We ran r2SCAN+rVV10 on MgZn2Cl6 (C2/c, no. 15) and found that its shear modulus of elasticity is 14 GPa and its Young's modulus (Y) is 36 GPa. When a NiGaSn(0001) slab (R-3m, no. 166) (without spin polarization) is calculated with r2SCAN, the vacuum work function is 4.5 eV. When a Hf2IrPdSnAs(0001) slab (R3m, no. 160) is calculated with r2SCAN (remark: may be polar), the surface energy γ is 1.8 J/m^2. We ran PBEsol on Sc15VRu8OsPt7 (R3m, no. 160) and found that its density is 9.91 g/cm³, its energy relative to competing phases is 46 meV per atom and its total DOS at the Fermi energy is 0.29 per eV per atom. We ran r2SCAN on Sc4Sn3O12 (P-1, no. 2) and found that its shear modulus of elasticity is 84 GPa and its Young's modulus (Y) is 220 GPa. We ran r2SCAN on BeGeAs2 (Pna21, no. 33) and found that its ε_elec from r2SCAN is 10.80. When a Sr2ThO4(111) slab (Pbam, no. 55) is calculated with r2SCAN (remark: on (111), next to O, Sr and Th), the energy barrier for H2 dissociation from the molecularly adsorbed state (r²SCAN) is 0.03 eV, the r2SCAN transition-state energy for H2 dissociation is -0.13 eV and the dissociative chemisorption energy of H2 with fragments on neighbouring sites at the r²SCAN level is -0.65 eV. We ran r2SCAN on He in an interstitial position (He_i) in Y6Hf7P14 (R-3, no. 148) (remark: in a cell of 27 atoms) and found that its He binding energy (one added atom) is -0.36 eV and its relaxation volume of one He interstitial is 2.5 Å³. When Ba3PdV4(PO4)8 (C2) is calculated with r2SCAN+U, the formation enthalpy is -2.6 eV/atom. When Ti7InAl2B8Sb (P3m1) is calculated with r2SCAN, the density is 4.97 g/cm³, the energy relative to competing phases is 75 meV per atom, the cohesive energy is 5.77 eV/atom and the total DOS at the Fermi energy is 0.27 per eV per atom. We ran the study of adsorption in HSE06 (starting from r2SCAN's structures) on the (100) surface plane of silver iron sulfide (AgFeS2) (Pna21, no. 33) (slab: large) and found that its HSE06 adsorption energy of NH3 is -1.33 eV. When Ca3BiI3 (Pm-3m) is calculated with HSE06, the theoretical minimum direct band gap is 1.99 eV and the theoretical fundamental gap including spin–orbit effects is 1.47 eV. We ran r2SCAN on KSbP2S6 (P21, no. 4) and found that its density is 2.69 g/cm³, its energy relative to competing phases is -25 meV per atom and its cohesive energy is 3.36 eV/atom. We ran HSE06 on Ba6Bi4O (P4/mnc) and found that its theoretical band gap E_g is 0.3 eV. We ran an estimate of Ce³⁺'s light (PBEsol ΔSCF and a learned potential's force constants) on Cs2CaH2Cl2 (I4/mmm, no. 139) and found that its estimated ΔE_Stokes(Ce³⁺) is 0.38 eV and its estimated PL linewidth of each Ce(III) doublet component at room temperature is 316 meV. When LiAg5Br6 (P3m1, no. 156) is calculated with r2SCAN+D4, the mean atomic volume is 28 Å³/atom. When a RbMo2O4F5(001) slab (Pnma, no. 62) is calculated with r2SCAN+rVV10 (remark: the crystal distorts in a learned potential), the ionization energy (IE) calculated with a semilocal XC functional is 9.25 eV and the CBM depth below vacuum (semi-local functional) is 5.77 eV. We ran r2SCAN+rVV10 on a SrCrF4(100) slab (I4/mcm, no. 140) (against: Si) and found that its ionization energy (IE) calculated with a semilocal XC functional is 4.98 eV and its CBM depth below vacuum (semi-local functional) is 2.39 eV. When rhodium silicide (RhSi) (P63/mmc, no. 194) is calculated with HSE06, the theoretical band gap E_g is 0.0 eV. When RbNi4Pb4Bi8 (P21, no. 4) is calculated with r2SCAN, the mean atomic volume is 33 Å³/atom. When ordered Ba0.5Sr0.5I2 (P2/m, no. 10) is calculated with r2SCAN+rVV10, the formation enthalpy is -2.0 eV/atom. When ZrCuGe (I4/mmm, no. 139) is calculated with r2SCAN, the average energy of a set of vacancies is 2.34 eV. We ran r2SCAN+rVV10 on BiO(AsO4) (C2/c, no. 15) and found that its mean atomic volume is 15 Å³/atom. We ran r2SCAN on Ta2NiOs3Rh2 (P4mm, no. 99) and found that its mean atomic volume is 14 Å³/atom. When CsNd3Te4 (P63/mmc, no. 194) is calculated with r2SCAN+rVV10, the density is 6.20 g/cm³, the energy relative to competing phases is 0 meV per atom and the total DOS at the Fermi energy is 0.42 per eV per atom. We ran r2SCAN on CsScThBTe2 (P3m1, no. 156) (remark: the magnetic order is undecided) and found that its magnetic moment is 0.0 μB per atom. When Ta3W2In (P4/nmm) is calculated with r2SCAN, the mean atomic volume is 18 Å³/atom. When a NdOsB4(010) slab (Pbam, no. 55) is calculated with r2SCAN, the surface energy γ is 2.5 J/m^2. We ran BEEF-vdW on H in an interstitial position (H_i) in LuGa3 (P63/mmc, no. 194) and found that its H binding energy (one added atom) is -0.79 eV, its relaxation volume of one H interstitial is 5.8 Å³ and its change in total magnetization of the cell upon insertion of one H atom is 0.00 Bohr magnetons. We ran r2SCAN on Zr2W7Cu3 (P4/mmm, no. 123) and found that its formation enthalpy is 0.0 eV/atom. When Sc8ThN9 (P-31m, no. 162) is calculated with r2SCAN, the surface energy γ of the lowest-energy face in its most stable termination is 1.18 J/m^2 and the WF of the most easily formed facet in its most stable termination is 2.20 eV. When a Pd-for-Ag substitution (Pd_Ag) in Ag2CdGeTeSe3 (Cm, no. 8) is calculated with r2SCAN+rVV10, against HSE06's band edges, the deepest defect level measured from the nearest band edge is 0.17 eV, the donor transition level below the conduction band minimum is 0.53 eV, the classical capture barrier is 0.41 eV and the acceptor-related photoluminescence band maximum ħω_max is 0.42 eV.